Simulation summary

[PET-OMAD-S (machine-learned potential)] InN8ScY6 (P2/m, no. 10): volume = 14 Å³ per atom
[GGA-PBEsol] Al4Fe3Mn (P4/mmm, no. 123): volume = 12 Å³ per atom
[r2SCAN meta-GGA] GaInO6Sc2 (R-3, no. 148), R-3 order with 33% unlike pairs: volume = 12 Å³ per atom
[MACE-MPA-0 (machine-learned potential)] Cd3S2Se (P63mc), at 2 GPa: volume = 27 Å³ per atom
[HSE06 hybrid DFT] C8Si5Ti3 (P3m1, no. 156): volume = 11 Å³ per atom
[MACE-MPA-0 (machine-learned potential)] Ni3Te4 (R-3m, no. 166): volume = 21 Å³ per atom
[SevenNet-0 (machine-learned potential)] As2CeCoNi (P4/nmm, no. 129): volume = 16 Å³ per atom
[r2SCAN meta-GGA] Ti2Mo2Ru (I4/mmm), -1.2% uniaxial strain along [100]: volume = 15 Å³ per atom
[r2SCAN meta-GGA] FeLiMgO3 (Imm2, no. 44), -1.5% uniaxial strain along [001]: volume = 9 Å³ per atom
[MACE-MPA-0 (machine-learned potential)] TaNbC2 (P-3m1), at 16 GPa: volume = 13 Å³ per atom
[PET-OMat-S (machine-learned potential)] CaCuAl4Ge2 (R-3m): volume = 20 Å³ per atom
[r2SCAN meta-GGA] BaCa2Sn (Cmcm), +1.6% biaxial strain in the (001) plane: volume = 40 Å³ per atom
[r2SCAN meta-GGA] B2NbW (P1, no. 1), P1 order with 55% unlike pairs: volume = 11 Å³ per atom
[r2SCAN+D3(BJ)] C18H16N2S4 (P-1, no. 2): volume = 11 Å³ per atom
[MACE-MPA-0 (machine-learned potential)] FeMn (P-6m2, no. 187), P-6m2 order with 64% unlike pairs: volume = 11 Å³ per atom
[HSE06 hybrid DFT] Co2V3 (C2/c, no. 15): volume = 12 Å³ per atom
[PET-OMat-S (machine-learned potential)] A15 SnTa3, +3% uniaxial strain along [111]: volume = 19 Å³ per atom [measured: unstrained SnTa3 (Pm-3n): volume = 18.36 Å³/atom (diffraction)]
[GGA-PBEsol] In2O3 (Cmc21, no. 36): volume = 19 Å³ per atom [measured: In2O3 (R-3c): volume = 12.61 Å³/atom (diffraction)]
[GGA-PBEsol] Al2CoIr (P4/mmm, no. 123): volume = 12 Å³ per atom
[DFT-LDA] tetragonal CaO4W: volume = 12 Å³ per atom [measured: volume = 13.03 Å³/atom (diffraction)]
[r2SCAN meta-GGA] NbO8Ti2V (Cmm2, no. 35): volume = 11 Å³ per atom
[PET-OMat-S (machine-learned potential)] NbTaV5 (P-1, no. 2), at 20 GPa: volume = 14 Å³ per atom
[HSEsol] Al3RhZn2 (R-3m, no. 166), at 10 GPa: volume = 14 Å³ per atom
[MACE-MPA-0 (machine-learned potential)] K2Se5 (C2/m, no. 12), at 4 GPa: volume = 26 Å³ per atom
[r2SCAN meta-GGA] AlNi3Sn2 (P4/mmm, no. 123), at 2.5 GPa: volume = 14 Å³ per atom
[PET-OMat-S (machine-learned potential)] Pb4Se2SnTe3 (Imm2, no. 44), +3% biaxial strain in the (010) plane: volume = 35 Å³ per atom
[r2SCAN meta-GGA] MoPd2Ti3 (P-3m1, no. 164), at 4 GPa: volume = 15 Å³ per atom
[r2SCAN+D3(BJ)] MoSSe3W (Pm, no. 6), +0.8% uniaxial strain along [010]: volume = 20 Å³ per atom
[SevenNet-l3i5 (machine-learned potential)] CoNiPd2Si4 (Pm, no. 6): volume = 14 Å³ per atom
[PET-OMat-S (machine-learned potential)] FeLiNbSn (F-43m, no. 216), -0.5% biaxial strain in the (001) plane: volume = 15 Å³ per atom
[GGA-PBEsol] C6H28N6S6Sn2 (P-1, no. 2): volume = 11 Å³ per atom [measured: volume = 11.03 Å³/atom (170 K, diffraction)]
[DFT-LDA] SeSn (P63/mmc, no. 194): volume = 27 Å³ per atom [measured: SeSn (Fm-3m): volume = 27.27 Å³/atom (diffraction)]